Calculations on MoBaF7 (space group P21/c) with r²SCAN+U yield a volume of 15.3 Å³/atom.
With r2SCAN meta-GGA, we obtain for Zn3RhSr (space group P4/nmm) a volume of 20.6 Å³/atom.
Calculations on Zn2Na2Si2O7 (space group Ama2) with r2SCAN meta-GGA yield a volume of 12.3 Å³/atom.
With r2SCAN meta-GGA, we obtain for TiV3 (space group P4/nmm) (no spin) a volume of 14.2 Å³/atom.
Calculations on L10 CrPt (space group P4/mmm) with r2SCAN meta-GGA yield a volume of 14.3 Å³/atom.
Calculations on Bi2Ge3Se6 (space group R3m) with vdW-DF-cx yield a volume of 24.9 Å³/atom.
With r2SCAN meta-GGA, we obtain for Sr2Mg3H10 (space group C2/m) a volume of 11.5 Å³/atom.
Calculations on CaMg2P2 (space group P-3m1) with r2SCAN meta-GGA yield a volume of 21.5 Å³/atom.
With r2SCAN meta-GGA, we obtain for CrZn2N3 (space group Cmc21) a volume of 11.3 Å³/atom.
Calculations on Ga2SbP (space group I-42d) with r²SCAN+rVV10 yield a volume of 23.9 Å³/atom.
With r2SCAN meta-GGA, we obtain for Ta3O7F (space group Cmmm) a volume of 12.2 Å³/atom.
Calculations on Cu2B2Te3S (space group C2) with HSE06 hybrid DFT yield a volume of 19.6 Å³/atom.
Calculations on Mo3Sr4O10 (space group I4/mmm) with r2SCAN meta-GGA yield a volume of 13.3 Å³/atom.
With r2SCAN meta-GGA, we obtain for Hf3ZrO8 (space group I-42m) a volume of 11.2 Å³/atom.
Calculations on Bi2O2Te (space group I4/mmm) with r2SCAN meta-GGA yield a volume of 20.4 Å³/atom.
Calculations on CdAu8 (space group I4/mmm) with r2SCAN meta-GGA yield a volume of 17.7 Å³/atom.
With r²SCAN+rVV10, we obtain for GaBiO3 (space group Pcca) a volume of 13.7 Å³/atom.
Calculations on La4SiO2 (space group Cmcm) with r2SCAN meta-GGA yield a volume of 22.7 Å³/atom.
With r2SCAN meta-GGA, we obtain for TiIn2O5 (space group Pnma) a volume of 11.9 Å³/atom.
Calculations on cubic Ti2C with r2SCAN meta-GGA yield a volume of 13.3 Å³/atom.
With r2SCAN meta-GGA, we obtain for Th2TbSi2 (space group P4/mbm) a volume of 25.2 Å³/atom.
In the lab, Cu2BaO2 (I41/amd) shows a volume of 16.48 Å³/atom (diffraction). With r2SCAN meta-GGA, we obtain for Cu2BaO2 (space group I41/amd) a volume of 16.5 Å³/atom.
With r2SCAN meta-GGA, we obtain for Ni15Mn4Zr (space group P4/mmm) a volume of 11.5 Å³/atom.
Calculations on AlGa3Se4 (space group P63mc) with r²SCAN+rVV10 yield a volume of 24.6 Å³/atom.